Simulation summary

According to LDA, Pt3W2 (space group I4/mmm, no. 139) has a volume of 14.9 Å3/atom. At the r2SCAN level, ZrY2Mg3 (space group P4/mmm, no. 123) shows a volume of 25.6 Å3/atom. As measured, AgCsBr2 (Cmcm) has a volume of 33.86 Å³/atom (diffraction). At the LDA level, AgCsBr2 (space group P4/mmm, no. 123) shows a volume of 33.1 Å3/atom. At the PBEsol level, AlY2CaO (space group P4/mmm, no. 123) shows a volume of 20.7 Å3/atom. At the rVV10 level, C5N4 (space group R3c, no. 161) shows a volume of 14.0 Å3/atom. According to MS-B86bl, Mg2KBO3Cl2 (space group R32, no. 155) has a volume of 22.7 Å3/atom. According to HSE06, ZrPd3Au2 (space group Cmmm) (-1% biaxial strain in the (001) plane) has a volume of 16.4 Å3/atom. At the PBEsol level, GaSc3O6 (space group P-3m1, no. 164) shows a volume of 11.8 Å3/atom. At the LDA level, ordered ReSe1.5Te0.5 (space group P-6m2, no. 187) shows a volume of 19.9 Å3/atom. According to r2SCAN, ordered Cd0.25Hg0.5Zn0.25Te (space group P-4m2, no. 115) has a volume of 33.6 Å3/atom. According to PET-MAD-S 1.6 (machine-learned potential), ordered Cs0.4Li0.6I (space group C2/m, no. 12) has a volume of 38.9 Å3/atom. According to LDA, Ru2GeO (space group R3m) has a volume of 12.6 Å3/atom. At the LDA level, CaPtAsN (space group P4/nmm) shows a volume of 16.4 Å3/atom. At the PBEsol level, CsK2I3 (space group P-3m1) shows a volume of 47.1 Å3/atom. According to MACE-MPA-0 (machine-learned potential), Pd3Ba2 (space group Immm, no. 71) has a volume of 26.7 Å3/atom. At the AM05 level, Ac3O4Br (space group P4/mmm, no. 123) shows a volume of 21.7 Å3/atom. In experiments on unstrained Cu2SnS3 (Cc), the volume is 20.06 Å³/atom (293 K, diffraction). According to r2SCAN, Cu2SnS3 (space group Cc) (-0.5% uniaxial strain along [001]) has a volume of 19.9 Å3/atom. At the MS2 level, CaRbCsCl4 (space group I4mm, no. 107) (ε_biax = +1.2% in the (001) plane) shows a volume of 35.3 Å3/atom. As measured, PtV (P4/mmm) has a volume of 14.08 Å³/atom (diffraction). At the r2SCAN level, B19 PtV shows a volume of 14.0 Å3/atom. According to r2SCAN, Zn8Cd (space group I4/mmm, no. 139) has a volume of 15.2 Å3/atom. At the rVV10 level, HgYNS (space group R-3m, no. 166) shows a volume of 20.1 Å3/atom. At the MACE-MPA-0 (machine-learned potential) level, PtTa4 (space group Fmmm, no. 69) shows a volume of 17.6 Å3/atom. According to vdW-DF-cx, HfIr2Ga (space group I4/mmm) has a volume of 15.6 Å3/atom. According to r2SCAN+D3(BJ), Ac2NSeI (space group C2/m, no. 12) has a volume of 31.4 Å3/atom.